- LiPbBr3 [Pnma]: HSE06 computed band gap 3.97 eV
- CrTi2O5 [C2/m]: r²SCAN+U density 4.14 g/cm³, energy above the convex hull of competing phases 44 meV per atom, D(EF) 0.16 per eV per atom
- La2CuO4 [Cmce]: PBE maximum local magnetic moment 0.29 μ_B, net magnetization 0.00 T, abs(P(EF)) 0.0 %, energy advantage of parallel spin alignment over the best alternative arrangement -5 meV per magnetic atom [measured: ordered moment 0.5 μB (for Cu, neutron diffraction)]
- orthorhombic NaLiWO4 [Cmcm, #63]: PBE density 4.64 g/cm³, energy above the convex hull of competing phases 21 meV per atom, atomization energy per atom 5.57 eV atom⁻¹
- NiO2 [P63mc]: r²SCAN+rVV10 density 5.21 g/cm³, atomization energy per atom 4.47 eV atom⁻¹
- rhombohedral NaPdF6 [R-3, #148]: r2SCAN magnetic moment 0.12 Bohr magnetons per atom
- Sr2TaMoO6 [P4/mbm]: r2SCAN magnetic moment 0.00 Bohr magnetons per atom
- orthorhombic LaN [Pnma, #62]: DD-r²SCANH with spin-orbit coupling computed band gap 0.70 eV
- rhombohedral RbHoO2 [R-3m, #166]: PBE atomic volume 17.3 Å^3/atom [measured: volume 16.76 Å³/atom (diffraction)]
- tetragonal Pb3La2Nd4O6 [I4/mmm, #139]: r2SCAN (remark: 4f levels left out) computed band gap 0.00 eV
- tetragonal CsIr2SiAs [I4mm, #107]: r2SCAN density 8.48 g/cm³, atomization energy per atom 5.06 eV atom⁻¹, D(EF) 0.22 per eV per atom
- trigonal BiGeTe3 [P-31m, #162]: r²SCAN+D4 density 6.40 g/cm³, energy above the convex hull of competing phases -33 meV per atom
- tetragonal VMoNF5 [P4cc, #103]: r²SCAN+rVV10 magnetic moment 0.12 Bohr magnetons per atom
- monoclinic MnV2O7 [C2, #5], element: Mg: the filling of voids (a learned potential's choice of filling) number of Mg atoms inserted per formula unit 1
- Ba2GaAl3Si4 [P-4m2]: r2SCAN bulk modulus B 47 GPa
- Na2CuAlP2 [Ibam]: an optimally tuned hybrid (PBE-based, with a spin-orbit correction) computed direct–fundamental bandgap difference (optimally tuned hybrid functional) 0.19 eV